Formula, Symmetry, Case, Method, Remark, Result, observed
AlCr4Se8 (aluminum chromium selenide), "F-43m, No. 216", -, r2SCAN, -, volume per atom 21.7 Å³/atom, -
BaCo2GeO6, "P21, No. 4", -, r2SCAN+U, -, mass per unit volume 4.25 g/cm³; energy above the convex hull of competing phases 151 meV per atom, -
InSi2Sb, P21, -, r2SCAN+rVV10, -, volume per atom 27.5 Å³/atom, -
strontianite (strontium carbonate), "Pnma, No. 62", -, r2SCAN, -, volume per atom 12.9 Å³/atom, volume 12.76 Å³/atom (diffraction)
Dy2MgS4, Fd-3m, -, the RPA on two polymorphs, -, random phase approximation correction to the energy above the starting structure 0.0 meV per atom; RPA energy relative to the starting structure 0.0 meV per atom, -
Ni5Zn intermetallic, "P63/mcm, No. 193", (0001) slab, r2SCAN, -, γ_surf 1.89 J m⁻², -
Zr3VPd4Pb4 intermetallic, "P-43m, No. 215", -, r2SCAN, the magnetic order is undecided, total magnetic moment per atom 0.09 Bohr magnetons per atom, -
triiron silicide (Fe3Si), "Pm-3n, No. 223", -, r2SCAN, -, volume per atom 11.6 Å³/atom, Fe3Si (Fm-3m): volume 11.24 Å³/atom (diffraction)
Ta3MoNi8Ga4 intermetallic, "Pm-3m, No. 221", -, r2SCAN, -, heat of formation -0.29 eV per atom, -
Hf3BN5, "P2/m, No. 10", -, r2SCAN, -, total magnetic moment per atom 0.00 Bohr magnetons per atom, -
Bi2ZrSnS6 (bismuth zirconium tin sulfide), "P21/m, No. 11", -, r2SCAN+rVV10, -, heat of formation -0.84 eV per atom, -
Sr2Cu(PO4)2, "C2/m, No. 12", -, r2SCAN+U, -, total magnetic moment per atom 0.00 Bohr magnetons per atom, -